| formula | space group | case | method | result | measured |
|---|---|---|---|---|---|
| Li4Mn2O5 | Fddd | - | PBE+U | lattice constant a 5.649 Å; lattice constant b 8.907 Å; lattice constant c 17.58 Å | - |
| Pb3ZrTi2O9 | P4mm | +1% uniaxial strain along [001] | DFT (LDA) | lattice constant a 3.918 Å; lattice constant c 12.49 Å; density 8.252 g/cm³; mean distance to the nearest neighbour 2.034 Å; shortest distance from O to its first shell of neighbours 1.768 Å; longest distance from O to its first shell of neighbours 2.210 Å | - |
| ordered Si1.5Ge0.5C | P3m1 | at 10 GPa | DFT-PBEsol | lattice constant a 2.988 Å; lattice constant c 18.90 Å; density 4.112 g/cm³; mean distance to the nearest neighbour 2.003 Å; shortest distance from Ge to its first shell of neighbours 2.402 Å; longest distance from Ge to its first shell of neighbours 2.988 Å | - |
| NbMoN2 | P-3m1 | at 10 GPa | DFT (LDA) | lattice constant a 2.854 Å; lattice constant c 11.09 Å; density 9.208 g/cm³; mean distance to the nearest neighbour 2.142 Å; shortest distance from Mo to its first shell of neighbours 2.136 Å; longest distance from Mo to its first shell of neighbours 2.147 Å | - |
| Ti2InC MAX phase | - | at 12 GPa | DFT-PBEsol | lattice constant a 3.037 Å; lattice constant c 13.65 Å; density 6.776 g/cm³; mean distance to the nearest neighbour 2.279 Å; shortest distance from Ti to its first shell of neighbours 2.071 Å; longest distance from Ti to its first shell of neighbours 2.071 Å | Ti2InC (P63/mmc) at ambient pressure: a = 3.134, c = 14.077 Å (polycrystal, X-ray diffraction), density 6.19 g/cm³ (X-ray diffraction) |
| TiPtSi2 | Pmn2_1 | biaxially strained by -1.5% in the (001) plane | DFT-PBE | lattice constant a 3.982 Å; lattice constant b 5.572 Å; lattice constant c 5.190 Å; density 8.626 g/cm³; mean distance to the nearest neighbour 2.539 Å; shortest distance from Ti to its first shell of neighbours 2.615 Å | - |
| FeCo5O8 | R-3m | - | PBE+U | lattice constant a 5.810 Å; lattice constant c 14.31 Å | - |
| Ba2ZrTiO6 | P4/mmm | uniaxial [110] strain of -2% | DFT-PBE | lattice constant a 4.122 Å; lattice constant c 8.275 Å; density 6.022 g/cm³; mean distance to the nearest neighbour 2.194 Å; shortest distance from Ba to its first shell of neighbours 2.859 Å; longest distance from Ba to its first shell of neighbours 2.983 Å | - |
| Li3Ag3Sn2 | Pmm2 | biaxially strained by -4.5% in the (001) plane | DFT-PBE | lattice constant a 4.563 Å; lattice constant b 5.859 Å; lattice constant c 5.263 Å; density 6.867 g/cm³; mean distance to the nearest neighbour 2.808 Å; shortest distance from Li to its first shell of neighbours 2.778 Å | - |
| GaAlN2 | P3m1 | - | DFT-PBEsol | lattice constant a 3.147 Å; lattice constant c 15.27 Å; density 4.742 g/cm³; mean distance to the nearest neighbour 1.912 Å; shortest distance from N to its first shell of neighbours 1.897 Å; longest distance from N to its first shell of neighbours 1.964 Å | - |
| FeCoNi | P3m1 | - | DFT-PBE | lattice constant a 2.499 Å; lattice constant c 6.194 Å; density 8.600 g/cm³; mean distance to the nearest neighbour 2.499 Å; shortest distance from Ni to its first shell of neighbours 2.499 Å; longest distance from Ni to its first shell of neighbours 2.515 Å | - |
| ZrCS | C2/m | biaxially strained by +1% in the (001) plane | DFT-PBE | lattice constant a 8.104 Å; lattice constant b 3.616 Å; lattice constant c 6.712 Å; density 4.880 g/cm³; mean distance to the nearest neighbour 1.923 Å; shortest distance from Zr to its first shell of neighbours 2.306 Å | - |
| AuSbPI | Pmc2_1 | at 2 GPa | PBE+D3(BJ) | lattice constant a 4.093 Å; lattice constant b 5.063 Å; lattice constant c 9.123 Å; density 8.372 g/cm³; mean distance to the nearest neighbour 2.641 Å; shortest distance from Au to its first shell of neighbours 2.482 Å | - |
| Pb2SiGeN4 | P3m1 | - | PBE+D3(BJ) | lattice constant a 3.182 Å; lattice constant c 14.39 Å; density 7.517 g/cm³; mean distance to the nearest neighbour 1.933 Å; shortest distance from Pb to its first shell of neighbours 2.256 Å; longest distance from Pb to its first shell of neighbours 2.260 Å | - |
| InGaSeTe | Ima2 | biaxially strained by -0.75% in the (001) plane | DFT-PBE | lattice constant a 6.541 Å; lattice constant b 8.379 Å; lattice constant c 8.456 Å; density 5.606 g/cm³; mean distance to the nearest neighbour 2.719 Å; shortest distance from Te to its first shell of neighbours 2.678 Å | - |
| Li2Ca4ZnCd | R-3m | biaxially strained by +3% in the (0001) plane | DFT-PBEsol | lattice constant a 5.491 Å; lattice constant c 25.73 Å; density 2.609 g/cm³; mean distance to the nearest neighbour 3.200 Å; shortest distance from Ca to its first shell of neighbours 3.140 Å; longest distance from Ca to its first shell of neighbours 3.819 Å | - |